First-principles data

## TiVO4 (space group P-1), P dopant on an O site (site 3 of 4), 1 in 24
PBEsol results
remark: doubtful
calculated max. energy gap near E_F: 0.449 eV

## ZnTe (space group P6422), C dopant on a Zn site, 1 in 12
evGW@r2SCAN results
calculated max. energy gap near E_F: 1.198 eV
calculated energy separation between the highest filled and lowest empty states: 1.198 eV
experiment: undoped ZnTe (F-43m): band gap = 2.3 eV (bulk)

## In3GaP2As2 (space group R3m), Se dopant on a P site (site 1 of 4), 1 in 12
r2SCAN+D3(BJ)-ATM results
calculated max. energy gap near E_F: 0.210 eV
calculated energy separation between the highest filled and lowest empty states: 0.000 eV

## Mg2CuGaSe4 (space group I-42m)
DD-r2SCANH results
calculated max. energy gap near E_F: 2.558 eV
calculated energy separation between the highest filled and lowest empty states: 2.558 eV

## Pb2GeBr6 (space group P-31m)
GW (G0W0@r2SCAN) results
calculated max. energy gap near E_F: 3.067 eV
calculated energy separation between the highest filled and lowest empty states: 3.067 eV

## AgAlO2 (space group P63/mmc)
HSE06+SOC results
calculated max. energy gap near E_F: 2.882 eV
calculated energy separation between the highest filled and lowest empty states: 2.882 eV
experiment: AgAlO2 (β, cristobalite type): band gap = 2.95 eV

## LaB3O6 (space group C2/c), P dopant on an O site (site 1 of 3), 1 in 36
DD-r2SCANH results
calculated max. energy gap near E_F: 4.565 eV
calculated energy separation between the highest filled and lowest empty states: 4.565 eV
net spin magnetization integrated over the cell: 1 Bohr magnetons
maximum site-projected spin moment: 0.318 Bohr magnetons

## orthorhombic CaHfO3 (space group Pnma)
HISS results
calculated max. energy gap near E_F: 7.034 eV
calculated energy separation between the highest filled and lowest empty states: 7.034 eV

## MgAg2GeS4 (space group Pmn21), neutral S vacancy (site 1 of 3), 32-atom cell
HSE06 results
calculated max. energy gap near E_F: 2.425 eV
calculated energy separation between the highest filled and lowest empty states: 2.425 eV

## LiB6C (space group Amm2), neutral B vacancy (site 3 of 5), 64-atom cell
MS-B86bl results
calculated max. energy gap near E_F: 0.313 eV
calculated energy separation between the highest filled and lowest empty states: 0.000 eV

## B-Ta2O5 (space group C2/c), neutral O interstitial, 28-atom cell
optB86b-vdW results
calculated max. energy gap near E_F: 2.891 eV
calculated energy separation between the highest filled and lowest empty states: 2.891 eV
experiment: undoped Ta2O5 (phase not stated): band gap = 3.9 eV

## BaPtAs2O8 (space group C2/m), Sb dopant on an As site, 1 in 6
RS-DDH results
calculated max. energy gap near E_F: 4.241 eV
calculated energy separation between the highest filled and lowest empty states: 4.241 eV

## Li3NbO4 (space group Pmn21), neutral Li-on-Nb antisite defect, 32-atom cell
r2SCAN0 results
remark: doubtful
calculated max. energy gap near E_F: 4.392 eV

## Ba4SeTe3 (space group Cmmm), Sb substituting for Se, 1 in 4
HSE06 results
remark: doubtful: the k-mesh, or the interpolation on it, may be too coarse
calculated max. energy gap near E_F: 1.417 eV
calculated energy separation between the highest filled and lowest empty states: 0.000 eV

## BiIO4 (space group Pca21), H substituting for O (site 2 of 4), 1 in 16
LDA results
calculated max. energy gap near E_F: 0.750 eV
calculated energy separation between the highest filled and lowest empty states: 0.000 eV
experiment: undoped BiIO4 (Pca21): optical gap = 3.17 eV (powder, indirect, hydrothermal 72 h, 52 nm crystallites, diffuse reflectance Tauc plot)

## Al8P5Sb3 (space group Amm2)
M08-SO results
calculated max. energy gap near E_F: 3.015 eV
calculated energy separation between the highest filled and lowest empty states: 3.015 eV

## Cs2KRhCl6 (space group Fm-3m)
HSE06 results
calculated max. energy gap near E_F: 3.431 eV
calculated energy separation between the highest filled and lowest empty states: 3.431 eV

## Ge3SSeTe (space group P1)
optB88-vdW results
calculated max. energy gap near E_F: 0.312 eV
calculated energy separation between the highest filled and lowest empty states: 0.312 eV

## ordered GaP0.75Sb0.25 (space group P3m1), neutral P vacancy (site 3 of 3), 32-atom cell
HSE06 results
calculated max. energy gap near E_F: 0.321 eV
calculated energy separation between the highest filled and lowest empty states: 0.000 eV

## Hg3Zn3S4Se2 (space group Cm), neutral Hg-on-Se antisite defect (next to 1 Hg and 3 Zn), 36-atom cell
HSE06 results
calculated max. energy gap near E_F: 0.738 eV
calculated energy separation between the highest filled and lowest empty states: 0.738 eV

## tetradymite-type Sb2SeTe2 (space group R-3m), Ag substituting for Sb, 1 in 14
HSE12s results
remark: doubtful: the k-mesh, or the interpolation on it, may be too coarse
calculated max. energy gap near E_F: 0.454 eV
experiment: undoped Sb2SeTe2 (R-3m): band gap = 0.34 eV (296 K, optical transmission)

## CsMgAgSe2 (space group C2/m), neutral Se vacancy, 30-atom cell
MGGAC results
calculated max. energy gap near E_F: 2.192 eV
calculated energy separation between the highest filled and lowest empty states: 2.192 eV

## CdHg2SeO6 (space group P-1), N substituting for O (site 1 of 6), 1 in 24
HSE12s results
calculated max. energy gap near E_F: 2.756 eV
calculated energy separation between the highest filled and lowest empty states: 2.756 eV
net spin magnetization integrated over the cell: 1 Bohr magnetons
maximum site-projected spin moment: 0.653 Bohr magnetons

## C (space group P6/mmm)
ωB97X results
calculated max. energy gap near E_F: 2.532 eV
calculated energy separation between the highest filled and lowest empty states: 2.532 eV
experiment: C (diamond II, Fd-3m): band gap = 5.47 eV